CoNiSi2 (P21), (001) surface, 13.3 Å film / PBEsol / electron work function: 4.8 eV
rhombohedral Al4C3 (R-3m), (11-20) surface, 8.4 Å film / PBE+D3(BJ) (remark: doubtful: it includes the strain energy of another functional's geometry) / surface energy σ: 2.3 J/m^2
zincblende AlP (F-43m, No. 216), (110) facet, 7.7 Å film / PBEsol / theoretical bandgap energy: 1.3 eV [experiment: bulk AlP (zincblende, F-43m): band gap 2.45 eV (298 K, indirect)]
Al2AsP (P3m1), neutral Al vacancy (next to 3 As and 1 P), 36-atom cell / HSE06 / theoretical width of the largest electronic gap close to EF: 1.228 eV / theoretical E_LUMO − E_HOMO: 0.202 eV / net μ_spin per cell: 3 Bohr magnetons / largest atomic spin magnetic moment: 0.294 Bohr magnetons
Zn2Mg3O5 (Immm, No. 71), (001) facet, 22.7 Å film / PBE+D2 / theoretical bandgap energy: 1.3 eV
CuPt-ordered AlInP2 (R3m, No. 160) / r2SCAN+SOC / theoretical bandgap energy: 1.7 eV [experiment: Al0.5In0.5P (alloy, F-43m): smallest direct gap 2.61 eV (film, 6e+17 carriers per cm³, p-type cladding layer in laser structure, photoreflectance)]
SnSb2Te4 (R-3m, No. 166) / r2SCAN+rVV10 / a: 4.338 Å / cell parameter along the c axis: 42.18 Å [experiment: a = 4.31, c = 41.7 Å (diffraction)]
gamma-Ge3N4, neutral lithium interstitial, 28-atom cell / PBEsol / largest atomic shift in the host crystal: 0.257 Å